{"compound": "orthorhombic LaOSe", "space_group": "Cmce, No. 64", "method": "HSE06+D3", "calculated smallest direct gap [eV]": 2.33, "calculated band-gap energy (incl. SOC) [eV]": 1.39, "ρ_calc [g cm⁻³]": 6.47, "formation energy ΔE_cp relative to the most competing phases [meV/atom]": 8}
{"compound": "BaCu2As2", "space_group": "I4/mmm", "method": "r2SCAN+rVV10", "magnetic moment [μ_B/atom]": 0.00}
{"compound": "orthorhombic SnZnSrSe4", "space_group": "Ama2, No. 40", "system": "temperature: 300", "method": "Boltzmann equation in PET-MAD, on a structure that the potential relaxed and DFT didn't", "directionally averaged lattice contribution to the thermal conductivity at room temperature (MLFF + BTE) [W/(m·K)]": 1.50, "lattice thermal conductivity (LTC) along the highest-LTC direction, MLFF-based BTE, 300 K [W/(m·K)]": 1.86, "lowest directional lattice thermal conductivity at room temperature from the Boltzmann transport equation with a machine-learning interatomic potential [W/(m·K)]": 1.23, "κ_L anisotropy (max/min) at room temperature from the phonon BTE with an ML potential": 1.51, "direction-averaged LTC in the isotopically pure limit at room temperature (MLP-based phonon BTE) [W/(m·K)]": 1.52, "avg. phonon linewidth/frequency (300 K, BTE, ML potential) [%]": 2.09}
{"compound": "orthorhombic RuFeHo", "space_group": "Imma, No. 74", "method": "r²SCAN", "mean atomic volume [Å³/atom]": 16.9}
{"compound": "Ti2GeN", "space_group": "P63/mmc", "method": "PBEsol with the coupling to phonons", "electronic specific heat coefficient γ [mJ/(mol K²)]": 6.12}
{"compound": "monoclinic RuCoSrO5", "space_group": "C2/c, No. 15", "method": "r²SCAN", "mean atomic volume [Å³/atom]": 12.8}
{"compound": "monoclinic SnGeS4", "space_group": "P2/m, No. 10", "method": "vdW-DF3-opt2", "magnetic moment [μ_B/atom]": 0.00}
{"compound": "MgBe2Te3", "space_group": "Cc", "method": "r2SCAN+rVV10", "lattice thermal conductivity along the a axis at room temperature from the Boltzmann transport equation with r2SCAN [W/(m·K)]": 16.02, "r2SCAN lattice thermal conductivity κ_L in the b direction at room temperature from the phonon Boltzmann equation [W/(m·K)]": 14.66, "κ_ph ∥ c (300 K, BTE, r2SCAN) [W/(m·K)]": 15.77, "MFP below which phonons contribute 50% of κ_lat at room temperature (r²SCAN, BTE) [nm]": 127.9, "direction-averaged phonon thermal conductivity of the isotopically pure crystal at room temperature from the Boltzmann transport equation with r2SCAN [W/(m·K)]": 17.57, "Γ_4ph/Γ_total of heat-carrying phonons at room temperature (r2SCAN, BTE) [%]": 10.0}
{"compound": "monoclinic ThCu2Sr2Se5", "space_group": "C2/m, No. 12", "method": "HSE06", "calculated band gap [eV]": 1.33}
{"compound": "BeCdSn2P4", "space_group": "I-4", "system": "(103) surface", "method": "r²SCAN", "remark": "may be polar", "γ_surf [J/m^2]": 0.85}
{"compound": "cubic Co3ScC(110) surface", "space_group": "Pm-3m, No. 221", "method": "r²SCAN", "γ_surf [J/m^2]": 2.49}
{"compound": "rhombohedral CdPb3Se4", "space_group": "R-3m, No. 166", "method": "vdW-DF3-opt2", "ρ_calc [g cm⁻³]": 7.92, "formation energy ΔE_cp relative to the most competing phases [meV/atom]": 24}
{"compound": "orthorhombic Y2BaO4", "space_group": "Pnma, No. 62", "method": "r2SCAN, at 300 K with vibrations", "r2SCAN volume at room temperature including vibrational effects [Å³/atom]": 15.75}
{"compound": "6H-perovskite Ru2FeBa3O9", "method": "r²SCAN", "bulk modulus B_0 [GPa]": 131}
{"compound": "tetragonal WBaO4", "system": "temperature: 300", "method": "HSE06", "phonon thermal conductivity in the direction of highest conductivity at room temperature from HSE06 Boltzmann transport calculations [W/(m·K)]": 2.21, "κ_L,avg (300 K, isotopically pure, BTE, HSE06) [W/(m·K)]": 2.13, "4-phonon scattering normalised by total scattering for heat-transporting modes at room temperature (phonon Boltzmann equation, HSE06 hybrid DFT) [%]": 9.7, "phonon MFP at 50% of cumulative κ_L at room temperature from the HSE06 Boltzmann transport equation [nm]": 14.8, "a-axis lattice thermal conductivity at room temperature (BTE, HSE06) [W/(m·K)]": 2.21, "lattice contribution to the thermal conductivity along b at room temperature (Boltzmann transport, HSE06 hybrid functional) [W/(m·K)]": 2.21, "measured": "thermal conductivity = 2.324 W/(m K) (single crystal, in the basal plane, 323.15 K, laser flash diffusivity with measured specific heat and density)"}
{"compound": "orthorhombic Sn3Hg3Dy2", "space_group": "Pmmm, No. 47", "method": "r²SCAN", "ρ_calc [g cm⁻³]": 11.00, "formation energy ΔE_cp relative to the most competing phases [meV/atom]": 17, "DOS at the Fermi level [per eV per atom]": 0.40}
{"compound": "BaYAgTe3", "space_group": "Cmcm", "method": "HSE06", "valence-band N_v*K* at the HSE06 level": 1.0, "HSE06 hole effective mass along the lightest direction [m_e]": 0.25, "maximum effective mass of holes over all directions with the HSE06 hybrid functional [m_e]": 0.78, "smallest HSE06-calculated vertical energy distance from the hole band to the next band near the VB edge [eV]": 0.13, "assured hole complexity factor calculated with the HSE06 hybrid functional": 1.0, "assured valence-band density of states effective mass at the HSE06 level [m_e]": 0.36}
{"compound": "cubic Zn4Ni4Sr3", "space_group": "I-43m, No. 217", "method": "r²SCAN", "formation enthalpy [eV per atom]": -0.20}
{"compound": "Bi6SeO12", "space_group": "R-3", "method": "r2SCAN+rVV10", "magnetic moment [μ_B/atom]": 0.00}
{"compound": "MgSnAsP", "space_group": "I212121", "method": "r2SCANh", "formation enthalpy [eV per atom]": -0.42}
{"compound": "SrCoGa4", "space_group": "Pmma", "system": "(102) surface, no spin", "method": "r²SCAN", "workfunction [eV]": 3.63}
{"compound": "tetragonal BeCd3S4", "space_group": "I-42m, No. 121", "method": "r2SCAN+rVV10", "κ_L along the highest-κ direction at room temperature (r2SCAN, BTE) [W/(m·K)]": 6.33}
{"compound": "cubic TcMo", "space_group": "Pm-3m, No. 221", "method": "r²SCAN", "mean atomic volume [Å³/atom]": 15.0}
{"compound": "NdIn3(BO3)4", "space_group": "R32", "method": "r²SCAN", "formation enthalpy [eV per atom]": -2.52}
{"compound": "orthorhombic WBi2O6", "space_group": "Aea2, No. 41", "method": "G₀W₀@r2SCAN, with spin-orbit coupling where it matters, averaged at 300 K, over all directions", "average hole effective mass (G0W0) [m_e]": 3.41}
{"compound": "tetragonal MnNaRb2F6", "space_group": "I4/mmm, No. 139", "method": "HSE06", "calculated band gap [eV]": 3.61}
{"compound": "Pr4Ni2InB6", "space_group": "R-3m", "method": "r²SCAN", "rigidity modulus [GPa]": 67, "modulus of elasticity in tension [GPa]": 163}
{"compound": "tetragonal InCs2H5", "space_group": "P4/mmm, No. 123", "method": "r2SCAN+rVV10", "bulk modulus B_0 [GPa]": 18}
{"compound": "trigonal HgMg2F6", "space_group": "P-31m, No. 162", "method": "DD-r2SCANH with spin-orbit coupling", "DD-r²SCANH direct–fundamental gap difference E_g,dir − E_g [eV]": 0.73}
{"compound": "cubic PbCoSi", "space_group": "F-43m, No. 216", "method": "r²SCAN", "ρ_calc [g cm⁻³]": 9.32, "formation energy ΔE_cp relative to the most competing phases [meV/atom]": 684, "E_coh per atom [eV per atom]": 3.71, "DOS at the Fermi level [per eV per atom]": 0.48}
{"compound": "trigonal La2SeS2", "space_group": "P-3m1, No. 164", "method": "HSEsol", "formation enthalpy [eV per atom]": -2.40}
{"compound": "rhombohedral Pb4Hg", "space_group": "R-3m, No. 166", "method": "r²SCAN", "r2SCAN electron-phonon resistivity at room temperature in the lowest-resistivity direction [μΩ cm]": 38.59}